{"formula": "BaBi2Pd2", "sg": "#123", "xc": "revPBE", "remark": "doubtful: it includes the strain energy of another functional's geometry", "E_form [eV per atom]": -0.49}
{"formula": "Al5Co2Pt3", "sg": "#12", "xc": "PET-OMat-S (machine-learned potential)", "lowest optical-branch frequency at the BZ center (negative for an imaginary mode) [cm⁻¹]": 62.18}
{"formula": "BGaIn2N4", "sg": "#6", "xc": "LAK", "CBM effective mass [mₑ]": 0.16}
{"formula": "gamma-GaSe", "sg": "R3m", "xc": "HSE06@PBE", "calculated direct gap Eg,dir [eV]": 1.694, "observed": "band gap 2.0 eV"}
{"formula": "F12SnTiTl4", "sg": "#164", "xc": "LDA", "E_form [eV per atom]": -2.64}
{"formula": "CGe2Si2Sn", "sg": "#44", "case": "[001]–[100] shear strain: +4.5%", "xc": "rSCAN", "density of states N(E) averaged over approximately EF ± 0.2 eV [states/eV per atom]": 0.206}
{"formula": "Al3C3In", "sg": "#187", "case": "uniaxial strain ε = +1% along [0001]", "xc": "PW91", "density of states N(E) averaged over approximately EF ± 0.2 eV [states/eV per atom]": 0.267}
{"formula": "LaNi2Si3", "sg": "#191", "xc": "PBEsol", "D_calc [g/cm^3]": 6.376, "mean nearest-neighbor separation [Å]": 2.518, "unit-cell edge length a [Å]": 5.184, "cell parameter along the c axis [Å]": 3.812, "average distance from the La site to its 18 nearest neighbors [Å]": 3.142}
{"formula": "alpha-trilithium nitride", "case": "(0001) biaxial strain, ε = +2%", "xc": "PBEsol", "strain energy per atom [meV atom⁻¹]": 3.943, "direction-averaged in-plane stress σip (positive for tension) [GPa]": 2.845}
{"formula": "orthorhombic calcium dichloride", "sg": "#58", "xc": "GW (G0W0 from PBEsol)", "calculated energy gap [eV]": 8.43, "observed": "band gap 10.5 eV (single crystal, XPS and quantum yield)"}
{"formula": "F4NaP", "sg": "#63", "xc": "PBEsol", "D_calc [g/cm^3]": 2.321, "mean nearest-neighbor separation [Å]": 1.771, "unit-cell edge length a [Å]": 7.877, "b [Å]": 6.597, "cell parameter along the c axis [Å]": 7.157, "average distance from the P site to its 4 nearest neighbors [Å]": 1.694}
{"formula": "CoMgO2", "sg": "#31", "case": "(010) biaxial strain, ε = +1%", "xc": "AM05", "net magnetic moment μ [μB/atom]": 0.75}
{"formula": "ordered Hg0.5Zn0.5S0.875Se0.125", "sg": "#156", "case": "uniaxial strain ε = -1.5% along [0001]", "xc": "PET-OMat-S (machine-learned potential)", "strain energy per atom [meV atom⁻¹]": 1.434, "uniaxial stress (tension positive) [GPa]": -1.274}
{"formula": "As2Ga3P", "sg": "#156", "case": "(0001) biaxial strain, ε = +0.75%", "xc": "GW (G0W0 from PBEsol)", "remark": "doubtful: the k-mesh, or the interpolation on it, may be too coarse", "calculated direct gap Eg,dir [eV]": 1.095}
{"formula": "Co3Ni2Si10", "sg": "#12", "xc": "PBEsol", "E_form [eV per atom]": -0.57}
{"formula": "O6RuSnSr2", "sg": "#225", "xc": "RPBE", "net magnetic moment μ [μB/atom]": 0.20}